Computed values

Crystal  Symmetry  Case  Functional  Remark  Result  measured
tetragonal Pb6CdTe7  I4/mmm, No. 139  -  HSE06 hybrid DFT  without LO-TO splitting  highest Γ-point phonon frequency 133 cm⁻¹  -
rhombohedral In4Al3As2Sb5  R3m, No. 160  uniaxial [0001] strain of +3%, laterally clamped  HSE06 hybrid DFT  -  calculated bandgap 0.00 eV  -
rhombohedral BaPtCuZn  R3m, No. 160  -  GGA-PBEsol  doubtful  avg. Fermi velocity v_F 4.670 10⁵ m/s  -
orthorhombic MoNi5  Cmmm, No. 65  -  DFT-LDA  -  electronic DOS in a window of about ±0.2 eV centered on the Fermi energy 0.857 states/eV per atom  -
Sc6AsPS4  C2/m  -  r2SCAN meta-GGA  -  average nearest-neighbor distance around As (CN = 6) 2.664 Å; average nearest-neighbor distance around P (CN = 6) 2.607 Å  -
orthorhombic ScGa3InN5  Imm2, No. 44  -  r2SCAN meta-GGA  doubtful: the cell and its end members may not have kept one structure  ΔH_mix relative to Sc4InN5 (Immm) and Ga4InN5 (Immm) 27.06 meV/atom  -
zinc-blende CdTe  F-43m, No. 216  -  PBEsol+D3  without LO-TO splitting  highest Γ-point phonon frequency 158 cm⁻¹  highest zone-centre phonon = 141 cm⁻¹ (Raman scattering)
Mo2TiS5Se  Cm  -  r²SCAN+rVV10  -  density 4.656 g/cm³; nearest-neighbor distance averaged over all atoms 2.400 Å; unit cell dimension a 13.22 Å; b lattice parameter 3.265 Å; unit-cell edge length c 8.456 Å; conventional unit-cell parameter β 110.5 deg  -
tetragonal La2W4SiGe3C2  I4mm, No. 107  +1.6% axial strain in the [110] direction  PET-MAD-S 1.6 (machine-learned potential)  -  lowest q = 0 optical phonon frequency ν_opt (minus sign if imaginary) 82.82 cm⁻¹  -
NiAg2Si  I-4m2  -  r2SCAN meta-GGA  doubtful: it relaxed to a cell whose proportions differ from the given one's by over 8%  elastic constant C44 -0.24 GPa  -
tetragonal BaClBr  P4/nmm, No. 129  -  GGA-PBEsol  -  mean high-frequency relative permittivity 3.240; long-wavelength refractive index n_∞ averaged over polarisation directions 1.800; n_e − n_o -0.008  -
monoclinic ordered Sr0.5Ba0.5O2  C2/m, No. 12  -  r2SCAN meta-GGA  -  average volume per atom 15.2 A^3/atom  -